DFT results

compound, space group, system, theory, remark, result, experiment
hexagonal diamond silicon, -, biaxially strained by +1% in the (11-20) plane, spline MEAM (force field), -, lowest optical phonon at the zone centre (negative if imaginary) 147.2 cm⁻¹, -
La2InFeO6, R-3, -, WC+U, not the ground state, calculated band gap 2.2 eV, -
zinc-blende CdTe, F-43m, -, r²SCAN, -, volume 35 Å³ per atom, volume 34.01 Å³/atom (diffraction)
LaCd2, Fd-3m, -, GGA-PBEsol, -, resistivity at 300 K 41 μΩ cm, -
Hf2VS2Se4, P3m1, at the lattice parameters of Hf2ZrS2Se4, LDA, -, net moment 0.1 μB per atom, -
Hf2CuAl, Amm2, -, vdW-DF3-opt2, -, volume 18 Å³ per atom, -
Rb2BaMgSb2, P-4m2, -, GGA-PBEsol, -, elastic Debye temperature 138.8 K, -
Au3VSe4, P-43m, -, WC, without LO-TO splitting, top optical phonon 279 cm⁻¹, -
Ta2AlCo5, C222, "+2.4% strain along the [100] axis, no transverse cell relaxation", r²SCAN, -, lowest optical phonon at the zone centre (negative if imaginary) 90.96 cm⁻¹, -
ordered BaSi0.5Ge0.5Se3, C2, -, HSE06, -, mean distance from Si to its 4 nearest neighbours 2.271 Å; mean distance from Ge to its 4 nearest neighbours 2.350 Å, -
rhombohedral aluminum carbide, -, biaxially strained by -3% in the (10-10) plane, GGA-PBEsol, -, "energy relative to the unstrained cell 24.78 meV/atom; mean in-plane stress, positive in tension -11.83 GPa", -
TiAl4, R-3m, -, r²SCAN, -, volume 16 Å³ per atom, -
rhombohedral tricalcium silicate, -, uniaxial [0001] strain of +1%, M06-2X, -, calculated band gap 7.1 eV, -
TaRhAgCu, F-43m, -, HSE06, -, calculated band gap 0.0 eV, -
PtRh3, Pmm2, at the lattice parameters of PtAu3, HSE12s, -, density of states within about 0.2 eV of the Fermi level 1.099 states/eV per atom; mean Fermi velocity 4.052 10⁵ m/s, -
Cu2ZnSiSSe3, Cm, -, PBE0, -, volume 21 Å³ per atom, -
Nb4ZnSnC2, P-6m2, -, LDA, -, volume 15 Å³ per atom, -
La2AsSe, P4/mmm, -, r²SCAN, -, elastic constant C13 22.26 GPa; elastic constant C33 174.4 GPa; elastic constant C44 27.93 GPa; Poisson's ratio (Hill average) 0.259; longitudinal speed of sound in a polycrystal 4.569 km/s; transverse speed of sound in a polycrystal 2.607 km/s, -
Sc3In2AlN6, P2/m, -, LDA, -, hole mass (harmonic mean over directions) 0.310 m_e, -
Hf2IrCu, Fm-3m, -, HSE06, -, volume 17 Å³ per atom, -
LiSr4B3N6, Im-3m, -, BEEF-vdW, -, volume 15 Å³ per atom, volume 14.80 Å³/atom (diffraction)
ScYN2, P-3m1, -, r²SCAN, -, mean electron mass 0.22 electron masses, -
Ta2V2CN, P3m1, -, HSE06, -, energy of formation -0.8 eV per atom, -
CIN, R3m, -, PET-MAD-S 1.6+D3(BJ) (machine-learned potential), -, lowest optical phonon at the zone centre (negative if imaginary) 122.0 cm⁻¹, -